First-principles data

crystal	space group	system	functional	remark	result	measured
Sr₄PdAu₃	Pmm2	[001] axis strained uniaxially by -0.75%	r²SCAN	-	volume 28.9 Å³/atom	-
La₂Pd₃Au₄	Fmmm	biaxially strained by -3% in the (100) plane	PET-OMat-S (machine-learned potential)	-	volume 19.7 Å³/atom	-
Y₂ZnSnN₄	Pm	-	mBEEF	-	computed smallest direct gap 0.468 eV	-
Li2InGaSSe3	P1	-	HSE	-	formation energy -1.05 eV/atom	-
Ta₄Mo₃	I4/mmm	uniaxial [100] strain of +2%, laterally clamped	r²SCAN	-	density of states within about 0.2 eV of the Fermi level 0.849 states/eV per atom; energy relative to the unstrained cell 6.715 meV/atom; uniaxial stress, positive in tension 6.661 GPa	-
Mo₅Pt₄Mn	P4/mmm	-	BEEF-vdW	doubtful: it includes the strain energy of another functional's geometry	formation energy -0.14 eV/atom	-
naphthalene (C₁₀H₈)	-	at 1 GPa	r2SCAN+D3(BJ)	-	computed band gap 3.10 eV	C10H8 (P21/c) at ambient pressure: band gap 5.0 eV (lower end of the quoted range of measured gaps)
CaTiF₆	Fm-3m	-	r2SCAN-L	-	volume 17.5 Å³/atom	CaTiF6 (R-3m): volume 16.99 Å³/atom (diffraction)
Pd₃InSn₂	P6/mmm	30% unlike-species pairs, P6/mmm ordering	BLYP	doubtful: it includes the strain energy of another functional's geometry	formation energy -0.26 eV/atom	-
CuCo₂Sn₂	Pmma	biaxially strained by -0.8% in the (100) plane	TASK	-	computed band gap 0.00 eV	-
vacancy-ordered double perovskite Rb2PtCl6	Fm-3m	+1% biaxial strain in the (001) plane, other dimensions held	GGA-PBEsol	doubtful	electron effective mass 0.72 m_e	-
MgZn₂HgSe₄	Fmm2	-	HSE03	doubtful: it includes the strain energy of another functional's geometry	energy relative to the I-4 order 5.495 meV/atom	-
PdIn₂	Fm-3m	-	AM05	-	formation energy -0.40 eV/atom	-
Hf₂ZrCo₃	P4/mmm	-	HSE	-	density of states within about 0.2 eV of the Fermi level 0.316 states/eV per atom; spin polarisation near the Fermi level 54.06 %; largest spin moment on one atom 1.626 μB	-
Mg₇MnO₈	P4/mmm	[110] axis strained uniaxially by -1%	r²SCAN	-	onset of strong absorption (10 per μm) 5.749 eV; reflectance at 589 nm 7.853 %; refractive index at 589 nm 1.779; extinction coefficient at 589 nm 0.000; refractive index at 193 nm 2.070; extinction coefficient at 193 nm 0.288	-
C₁₂H₁₁Cl₃CoN₆	P-1	at 2 GPa	HSE06+D3(BJ)	-	computed band gap 3.68 eV	-
Ti5MoFe6	Immm	+3.6% uniaxial strain along [100]	GGA-PBEsol	-	lattice constant a 4.282 Å; lattice constant b 5.796 Å; lattice constant c 12.21 Å; density 7.350 g/cm³; mean distance to the nearest neighbour 2.492 Å; shortest distance from Fe to its first shell of neighbours 2.489 Å	-
calcite-type InBO₃	-	[1-100] axis strained uniaxially by -2%	LDA	-	volume 10.3 Å³/atom	unstrained InBO3 (R-3c): volume 10.36 Å³/atom (296 K, diffraction)
Pt₅Ni₃	I-4m2	-	HSE	-	computed band gap 0.00 eV	-
Ca4BiSe2Cl	I4/mmm	-	LDA	-	shear modulus (Hill average) 29.65 GPa; Young's modulus (Hill average) 73.77 GPa; elastic constant C11 116.2 GPa; elastic constant C12 15.05 GPa; elastic constant C13 16.22 GPa	-
C2H6N10O2	P-1	+2% biaxial strain in the (001) plane	HSE06+D3	-	computed band gap 4.73 eV	-
BaCa₃Se₄	Imma	-	HSE	-	formation energy -2.17 eV/atom	-
Y4Sn3Si5	C2	-	SevenNet-l3i5 (machine-learned potential)	doubtful: it relaxed to a cell whose proportions differ from the given one's by over 8%	volume 22.9 Å³/atom	-
Sr₃HfTiMnO₉	P3m1	-	MACE-MPA-0 (machine-learned potential)	-	lowest optical phonon at the zone centre (negative if imaginary) 57.45 cm⁻¹	-
Zr2Ti2Cr3N7	R3m	-	r²SCAN	-	density of states within about 0.4 eV of the Fermi level 0.259 states/eV per atom; spin polarisation near the Fermi level -24.69 %; largest spin moment on one atom 2.509 μB	-
Ti3PtS8	P-3m1	-	LDA	-	density of states within about 0.4 eV of the Fermi level 0.252 states/eV per atom	-
Nb₃Si₂	P4/mbm	-	r²SCAN	-	lattice constant a 6.730 Å; lattice constant c 3.506 Å; density 7.005 g/cm³; mean distance to the nearest neighbour 2.536 Å	-
AgAuNiSn	P3m1	at 5 GPa	HSE	-	volume 16.8 Å³/atom	-
ScAgCr₂O₈	I-4m2	at 12 GPa	r²SCAN	-	electron effective mass 1.31 m_e	-
TaMo₁₅	Pm-3m	-	HSE12	-	volume 15.5 Å³/atom	-
Zr8W	I4/mmm	-	GGA-PBEsol	-	density of states within about 0.2 eV of the Fermi level 1.526 states/eV per atom	-
Li₂AgAsSeS₃	Cm	biaxially strained by +1.2% in the (100) plane	HSE	-	computed smallest direct gap 2.768 eV; energy relative to the unstrained cell 1.160 meV/atom; mean in-plane stress, positive in tension 0.785 GPa	-